Simulation summary

RhCu (P-6m2) was studied in DFT (PBE), where its lowest optical phonon at the zone centre (negative if imaginary) equals 97.85 cm⁻¹.

Within DFT (PBEsol), orthorhombic ordered Sn0.25Ge0.5Si0.25O2 (Immm, orthorhombic) (+4.5% uniaxial strain along [001]) is found to have a volume of 10.1 Å³/atom.

When PbHfO3 (Pbam) is measured, the volume is 13.97 Å³/atom (diffraction). Within DFT (LDA), cubic perovskite lead hafnate (started as Pmmm) is found to have a volume of 13.6 Å³/atom.

Within rSCAN, alpha-ThSi2-type strontium disilicide (+3% biaxial strain in the (110) plane) is found to have a density of states within about 0.2 eV of the Fermi level of 0.315 states/eV per atom.

orthorhombic Pb3ZrTi2O9 (Cmm2, orthorhombic) was studied in DFT (PBEsol), where its hole mass (harmonic mean over directions) equals 0.509 m_e.

monoclinic ordered PdGe0.25Si0.75 (Pm, monoclinic) was studied in DFT (PBE) (remark: doubtful: it includes the strain energy of another functional's geometry), where its energy of formation equals -0.47 eV/atom.

rhombohedral ordered In0.5Al0.5BN2 (R3m, rhombohedral) was studied in DFT (PBE), where its volume equals 9.5 Å³/atom.

Within DFT (PBEsol), trigonal In2AlSb2As (P3m1, trigonal) is found to have a lowest optical phonon at the zone centre (negative if imaginary) of 32.36 cm⁻¹.

Mn2CoNi (Pmmm) was studied in DFT (PBE), where its energy of formation equals -0.03 eV/atom.

Within SevenNet-l3i5+D3(BJ) (machine-learned potential), ScInN2 (P4/mmm) (-3% uniaxial strain along [110], other dimensions held) is found to have an energy relative to the unstrained cell of 13.23 meV/atom and a uniaxial stress, positive in tension of -12.44 GPa.

Within DFT (PBE), ScFePd (Imma) is found to have a density of 7.112 g/cm³, a mean distance to the nearest neighbour of 2.653 Å, a lattice constant a of 4.897 Å, a lattice constant b of 5.354 Å, a lattice constant c of 7.382 Å and a mean distance from the Fe site to its 6 nearest neighbours of 2.541 Å.

Within DFT (PBEsol), Be2ZnF6 (C222) (+2.4% biaxial strain in the (001) plane, other dimensions held) is found to have an energy relative to the unstrained cell of 4.521 meV/atom and a mean in-plane stress, positive in tension of 2.175 GPa.

MnFe3 (P4/mmm) was studied in DFT (PBE), where its volume equals 11.2 Å³/atom.

GaAl2As3 (I-4m2) was studied in DFT (r2SCAN), where its longitudinal speed of sound in a polycrystal equals 5.690 km/s, its transverse speed of sound in a polycrystal equals 3.307 km/s and its elastic Debye temperature equals 385.0 K.

rhombohedral Mn2Fe4HgGe (R-3m, rhombohedral) was studied in DFT (r2SCAN) (remark: not the ground state), where its calculated band gap equals 0.00 eV.

rhombohedral bismuth (R-3m, rhombohedral) was studied in DFT (PBE) (remark: doubtful), where its density of states within about 0.4 eV of the Fermi level equals 0.164 states/eV per atom, its Drude plasma energy (along c) equals 1.842 eV, its resistivity times mean free path, ρλ (mean over directions) equals 86.17 10⁻¹⁶ Ω m², its resistivity times mean free path, ρλ (in the basal plane) equals 77.09 10⁻¹⁶ Ω m² and its resistivity times mean free path, ρλ (along c) equals 112.7 10⁻¹⁶ Ω m².

orthorhombic PtNiAgCu5 (Pmm2, orthorhombic) (-0.75% uniaxial strain along [001]) was studied in EAM (force field), where its energy relative to the unstrained cell equals 0.124 meV/atom and its uniaxial stress, positive in tension equals -0.408 GPa.

monoclinic CrMoB8 (C2/m, monoclinic) was studied in PET-OMat-S (machine-learned potential), where its volume equals 8.0 Å³/atom.

MgCd3Se2Te2 (P3m1) was studied in DFT (PBE), where its volume equals 32.3 Å³/atom.

Within DFT (PBEsol), hexagonal ordered Si0.5Sn0.5 (P63/mmc, hexagonal) is found to have a volume of 21.9 Å³/atom.

Within DFT (LDA), L12 LaPb3 (remark: doubtful) is found to have a mean Fermi velocity of 5.262 10⁵ m/s.

When SrTiO3 (Pm-3m) is measured, the volume is 11.91 Å³/atom (diffraction). cubic STO (Pm-3m, cubic) was studied in optB88-vdW, where its volume equals 12.2 Å³/atom.

Ruddlesden-Popper strontium orthostannate (I4/mmm, tetragonal) (-0.8% biaxial strain in the (110) plane) was studied in DFT (PBEsol), where its energy relative to the unstrained cell equals 1.539 meV/atom and its mean in-plane stress, positive in tension equals -1.911 GPa.

In experiments on Se (P3121), the volume is 27.26 Å³/atom (diffraction). Within PBE+D3(BJ), Se (P3121) is found to have a volume of 24.4 Å³/atom.